We ran GW (G₀W₀@r2SCAN) on a neutral In-on-B antisite in InAl2BP4 (space group Pm) (32-atom cell) and found that its calculated largest energy gap near the Fermi level is 1.648 eV and its calculated ε(lowest unoccupied) − ε(highest occupied) is 1.648 eV.
When Ta substituting for Hf in K2PbHfSe4 (space group P2/m) (1 in 4) is calculated with DFT-r2SCAN, the calculated largest energy gap near the Fermi level is 0.735 eV and the calculated ε(lowest unoccupied) − ε(highest occupied) is 0.735 eV.
When Ga3AlN4 (space group R3m) is calculated with ωB97X, the calculated largest energy gap near the Fermi level is 8.658 eV and the calculated ε(lowest unoccupied) − ε(highest occupied) is 8.658 eV. As measured, Ga3AlN4 (alloy, P63mc) has a band gap of 3.95 eV (film, 106 nm, 300 K, spectroscopic ellipsometry).
When Y₂MnS₄ (space group #36) is calculated with DFT-HSE06 (remark: not the ground state), the calculated largest energy gap near the Fermi level is 1.531 eV, the calculated ε(lowest unoccupied) − ε(highest occupied) is 1.531 eV and the largest on-site spin moment is 4.546 Bohr magnetons.
When Sr substituting for In in AgInSe2 (space group R-3m) (1 in 7) is calculated with DFT-r2SCAN, the calculated largest energy gap near the Fermi level is 0.338 eV and the calculated ε(lowest unoccupied) − ε(highest occupied) is 0.000 eV. When undoped AgInSe2 (I-42d) is measured, the band gap is 1.2 eV.
We ran HSE03 on Hg₂Zn₄SeTe₅ (space group #156) and found that its calculated largest energy gap near the Fermi level is 0.476 eV and its calculated ε(lowest unoccupied) − ε(highest occupied) is 0.476 eV.
When a neutral S-on-Se antisite in Ge4S2SeTe (space group R3m) (32-atom cell) is calculated with r2SCANh, the calculated largest energy gap near the Fermi level is 0.782 eV and the calculated ε(lowest unoccupied) − ε(highest occupied) is 0.782 eV.
When Zn₄STe₃ (space group #38) is calculated with evGW0@PBEsol, the calculated largest energy gap near the Fermi level is 1.221 eV and the calculated ε(lowest unoccupied) − ε(highest occupied) is 1.221 eV.
When Pt substituting for Ge in alpha-GeSe (space group Pnma) (12.5% Pt) is calculated with r2SCAN+rVV10, the calculated largest energy gap near the Fermi level is 0.555 eV and the calculated ε(lowest unoccupied) − ε(highest occupied) is 0.555 eV. In the lab, undoped GeSe (Pnma) shows a band gap of 1.13 eV (single crystal, room-temperature absorption).
We ran DFT-HSE06 on P_Se (3-fold site) in LaCuSe₂ (space group #14) (sublattice concentration 1/16) and found that its calculated largest energy gap near the Fermi level is 1.147 eV, its calculated ε(lowest unoccupied) − ε(highest occupied) is 0.146 eV and its largest on-site spin moment is 0.235 Bohr magnetons.
We ran DFT-HSE06 on Pt substituting for Zr in ZrSiO4 (space group I41/amd) (1 in 6) and found that its calculated largest energy gap near the Fermi level is 2.390 eV and its calculated ε(lowest unoccupied) − ε(highest occupied) is 2.269 eV. As measured, undoped ZrSiO4 (body-centred tetragonal, I41/amd) has a band gap of 6.5 eV (approximate).
We ran DFT-HSE06 on Ru_Sn in distrontium stannate (space group #138) (sublattice concentration 1/4) (remark: doubtful) and found that its calculated largest energy gap near the Fermi level is 2.003 eV. In experiments on undoped Sr2SnO4 (Cmce), the optical gap is 4.6 eV (roughly, at an unstated temperature, by optical absorption).